Simulation summary

* monoclinic C3H3BrN2O3 (P21/m, monoclinic), +0.5% biaxial strain in the (001) plane: HSE06+D3 a-axis lattice constant 6.865 Å, b-axis length 6.423 Å, c lattice constant 7.032 Å, volumetric mass density 2.182 g/cm3, average nearest-neighbor distance 1.270 Å, minimum distance from N to its nearest neighbors 1.221 Å
* rhombohedral VZrCN (R3m, rhombohedral), -1% uniaxial strain along [0001]: r²SCAN a-axis lattice constant 3.127 Å, c lattice constant 15.02 Å, volumetric mass density 6.588 g/cm3, average nearest-neighbor distance 2.160 Å, minimum distance from V to its nearest neighbors 2.107 Å, distance from V to its farthest first-shell neighbor 2.168 Å
* tetragonal CsSn2Br5 (I4/mcm, tetragonal), +3% uniaxial strain along [110]: r²SCAN a-axis lattice constant 8.686 Å, c lattice constant 15.47 Å, volumetric mass density 4.384 g/cm3, average nearest-neighbor distance 2.890 Å, minimum distance from Br to its nearest neighbors 2.704 Å, distance from Br to its farthest first-shell neighbor 3.208 Å [experiment: unstrained CsSn2Br5 (I4/mcm): a = 8.504, c = 15.299 Å (powder, 295 K, synchrotron XRD)]
* triclinic C13H16Ru (P-1, triclinic), at 2 GPa: r2SCAN+D3(BJ) a-axis lattice constant 7.340 Å, b-axis length 7.935 Å, c lattice constant 8.178 Å, volumetric mass density 2.029 g/cm3, average nearest-neighbor distance 1.130 Å, minimum distance from Ru to its nearest neighbors 2.110 Å [experiment: C13H16Ru (P-1): a = 7.669, b = 8.274, c = 8.549 Å (single crystal, 100 K, single-crystal X-ray diffraction, on the paper's own axes)]
* monoclinic C6H8N8O8 (C2/m, monoclinic), at 3 GPa: r2SCAN+D3(BJ) a-axis lattice constant 11.48 Å, b-axis length 9.686 Å, c lattice constant 4.908 Å, volumetric mass density 2.109 g/cm3, average nearest-neighbor distance 1.196 Å [experiment: C6H8N8O8 (C2/m): a = 12.194, b = 9.883, c = 5.213 Å (294 K, X-ray diffraction, on the paper's own axes)]
* orthorhombic W2MoCo3 (Pmm2, orthorhombic): r²SCAN a-axis lattice constant 2.671 Å, b-axis length 3.537 Å, c lattice constant 8.238 Å, volumetric mass density 13.66 g/cm3, average nearest-neighbor distance 2.545 Å, minimum distance from Mo to its nearest neighbors 2.601 Å
* zincblende CdSe (F-43m, cubic): GGA-PBEsol a-axis lattice constant 6.090 Å, volumetric mass density 5.628 g/cm3, average nearest-neighbor distance 2.637 Å [experiment: a = 6.052 Å (zincblende, 300 K), density 5.66 g/cm³ (zinc blende)]
* monoclinic C14H8Se2 (P21/c, monoclinic), -1% biaxial strain in the (100) plane: r2SCAN+D3(BJ) a-axis lattice constant 11.82 Å, b-axis length 5.935 Å, c lattice constant 8.086 Å, volumetric mass density 2.051 g/cm3, average nearest-neighbor distance 1.226 Å, minimum distance from Se to its nearest neighbors 1.879 Å [experiment: C14H8Se2 (P21/c): a = 12.037, b = 6.025, c = 8.42 Å (on the paper's own axes)]
* tetragonal MgCu2SnSe4 (I-4, tetragonal): r²SCAN a-axis lattice constant 5.754 Å, c lattice constant 11.59 Å, volumetric mass density 5.072 g/cm3, average nearest-neighbor distance 2.458 Å [experiment: MgCu2SnSe4 (tetragonal, I-42m): density 5.188 g/cm³ (polycrystal, directly measured)]
* orthorhombic PbSnSeTe (Pmm2, orthorhombic): r²SCAN a-axis lattice constant 4.415 Å, b-axis length 6.323 Å, c lattice constant 8.989 Å, volumetric mass density 7.048 g/cm3, average nearest-neighbor distance 3.018 Å, minimum distance from Pb to its nearest neighbors 3.014 Å
* Zn3HgSe4 (Cm): HSE a-axis lattice constant 15.25 Å, b-axis length 4.102 Å, c lattice constant 7.122 Å, volumetric mass density 5.998 g/cm3, average nearest-neighbor distance 2.494 Å, lattice angle β of the conventional cell 117.6 °
* rhombohedral CIN (R3m, rhombohedral): HSE06+D3 a-axis lattice constant 7.069 Å, c lattice constant 5.861 Å, volumetric mass density 3.004 g/cm3, average nearest-neighbor distance 1.439 Å, minimum distance from I to its nearest neighbors 2.002 Å, distance from I to its farthest first-shell neighbor 2.002 Å [experiment: a = 6.87, c = 6.02 Å (hexagonal)]
* D019 Ti3In (P63/mmc, hexagonal): r²SCAN a-axis lattice constant 5.903 Å, c lattice constant 4.774 Å, volumetric mass density 5.958 g/cm3, average nearest-neighbor distance 2.929 Å [experiment: a = 5.92 Å (D0_19 (Ni3Sn type), 298 K, X-ray diffraction)]
* B2 TiCo (Pm-3m): r²SCAN a-axis lattice constant 2.987 Å, volumetric mass density 6.654 g/cm3, average nearest-neighbor distance 2.587 Å [experiment: a = 2.986 Å (CsCl type)]
* tetragonal MnCu14Sn (P4/mmm, tetragonal): r²SCAN a-axis lattice constant 5.225 Å, c lattice constant 7.220 Å, volumetric mass density 8.957 g/cm3, average nearest-neighbor distance 2.531 Å
* AlMo5 (Cmmm), +1.5% biaxial strain in the (010) plane: r²SCAN a-axis lattice constant 4.494 Å, b-axis length 9.270 Å, c lattice constant 4.525 Å, volumetric mass density 8.927 g/cm3, average nearest-neighbor distance 2.692 Å, minimum distance from Mo to its nearest neighbors 2.643 Å